Crystal, Space group, Case, Theory, Remark, Result, lab value
rhombohedral Cd1 Se1 Si1 Te2, R3m, -, PBE+rVV10L, doubtful: it includes the strain energy of another functional's geometry, ΔH_f -0.07 eV/atom, -
orthorhombic As1 Br1 Ca1 Mg1, Pmm2, -, PBE, -, a-axis length 4.585 Å; b 4.762 Å; unit cell dimension c 6.140 Å; density 2.715 g/cm³; mean nearest-neighbour (NN) spacing 2.707 Å; shortest bond length from Ca to its first coordination sphere 2.824 Å, -
trigonal C2 Ga1 V1, P3m1, -, revPBE, -, ΔH_f 0.46 eV/atom, -
hexagonal Mg14 Na1 Ta1, P-6m2, -, PBEsol, -, DOS near E_F (about ±0.4 eV) 0.525 states/eV per atom, -
rhombohedral Bi2 Ge1 S4, R-3m, -, rev-vdW-DF2, -, DOS near E_F (about ±0.2 eV) 0.450 states/eV per atom, -
NiCu3, Cmmm, at 3 GPa, AM05, -, DOS near E_F (about ±0.2 eV) 0.496 states/eV per atom; average Fermi velocity 5.557 10⁵ m/s, -
CsCl-type LiPd, Pm-3m, -, WC, -, atomic volume 12.8 Å³/atom, volume 13.31 Å³/atom (diffraction)
wurtzite InN, P63mc, -1.2% biaxial strain in the (0001) plane, SCAN, -, theoretical bandgap 0.00 eV, unstrained InN (P63mc): band gap 0.7 eV (photoluminescence)
monoclinic ordered SnS1.25Se0.75, Pm, Pm order with 50% unlike pairs, revTPSS, doubtful: it includes the strain energy of another functional's geometry, ΔH_f -0.43 eV/atom, -
Pb3GeSSe2Te, -, "sheet, +1.5% uniaxial strain along a shortest lattice vector", PBE, -, in-plane lateral strain -0.953 %, -
tetragonal Al2 Fe1 La3 O9, P4/mmm, +2.4% biaxial strain in the (001) plane, PBEsol, -, magnetic moment per atom 0.16 μB/atom, -
orthorhombic S8 Ti2 V1 W1, Cmm2, -, r²SCAN+rVV10, doubtful: it includes the strain energy of another functional's geometry, ΔH_f -1.09 eV/atom, -
tetragonal Al2 Bi1 La1 O6, I-42m, -, PBE, -, average electron effective mass 0.30 m₀, -
orthorhombic Co1 Ni3, Cmmm, -, EAM (force field), -, atomic volume 11.0 Å³/atom, -
tetragonal K2 Mo1 O6 Ti1, P4/mmm, at 15 GPa, SCAN, -, theoretical bandgap 0.00 eV, -
rhombohedral Mg3 O6 Te1, R-3, -, CHGNet 0.3.0 (machine-learned potential), -, atomic volume 11.4 Å³/atom, -
orthorhombic Hf3 N8 Si3, Imm2, -, HSE06, -, theoretical minimum direct band gap 2.434 eV, -
monoclinic Ag3 Cu3 In2, Pm, -, LDA, -, density 10.16 g/cm³; mean nearest-neighbour (NN) spacing 2.676 Å; a-axis length 4.917 Å; b 4.464 Å; unit cell dimension c 5.546 Å; β angle of the conventional unit cell 92.31 °, -
GaAl2Bi3, Imm2, -, PBEsol, -, lowest zone-center optical phonon frequency (negative if imaginary) 37.94 cm⁻¹, -
trigonal Ga5 In1 N6, P3m1, -, PET-MAD-S 1.6 (machine-learned potential), -, atomic volume 12.0 Å³/atom, -
trigonal Co7 Ge2 Si2, P3m1, "+2% biaxial strain in the (10-10) plane, other dimensions held", LDA, -, DOS near E_F (about ±0.4 eV) 1.116 states/eV per atom; spin polarization near the Fermi level -14.62 %; largest single-site spin moment (m_max) 0.594 μ_B; ⟨σ_∥⟩ (tension positive) 8.689 GPa, -
trigonal As5 O9 Rb3, P31m, on the lattice of Cs3As5O9, r²SCAN, -, theoretical bandgap 3.56 eV, -
orthorhombic Hg5 S1 Se2 Te2, Imm2, on the lattice of Cd5SSe2Te2, PBEsol, -, theoretical bandgap 0.00 eV, -
tetragonal Ge1 S1 Sn1 Te1, P4/mmm, at 2 GPa, r²SCAN, -, a-axis length 4.197 Å; unit cell dimension c 5.771 Å; density 5.733 g/cm³; mean nearest-neighbour (NN) spacing 2.886 Å; shortest bond length from Sn to its first coordination sphere 2.886 Å; maximum first-shell Sn–neighbour separation r_max 2.968 Å, -